Calculated properties

Experimentally, TlI (Cmcm) has a bulk modulus of 17.1 GPa. When NaCl-type thallium monoiodide is calculated with DFT-PBEsol, the bulk modulus is 19 GPa.
When unstrained ZnS (P63mc) is measured, the volume is 19.81 Å³/atom (diffraction). When 2H-zinc monosulfide (ε_biax = +0.75% in the (0001) plane) is calculated with Stillinger-Weber (force field), the volume is 19.9 Å³/atom.